First-principles data

PET-MAD-S 1.6 (machine-learned potential) predicts that L10 PdZn (P4/mmm) (-1.6% uniaxial strain along [001]) has a volume of 13.9 Å³ per atom. Measurements on unstrained PdZn (P4/mmm) find a volume of 14.06 Å³/atom (diffraction). DFT (PBEsol) predicts that AlN (F-43m, No. 216) has a volume of 10.6 Å³ per atom. As measured, AlN (P63mc) has a volume of 10.43 Å³/atom (diffraction). RPBE predicts that YNbO4 (P2/c) has an electron effective mass of 2.28 electron masses. HSE06 hybrid DFT gives YPbPI2 (P-6m2, No. 187) a computed band gap of 1.35 eV. DFT (PBEsol) gives IrCo3GeSi3 (R3, No. 146) (under 5 GPa) (remark: without LO-TO splitting) a highest zone-center phonon of 424 cm⁻¹. DFT (PBE) gives BaSrHfTiO6 (F-43m, No. 216) a formation energy of -3.20 eV per atom. DFT (PBEsol) gives TiNbN2 (P2/m, No. 10) (remark: doubtful: it includes the strain energy of another functional's geometry) a formation energy of -1.79 eV per atom. DFT (PBEsol) predicts that NiAgPt2 (R-3m) has a mean Fermi velocity of 3.277 10⁵ m/s, a spin polarisation near the Fermi level of -60.86 % and a largest spin moment on one atom of 0.783 μB.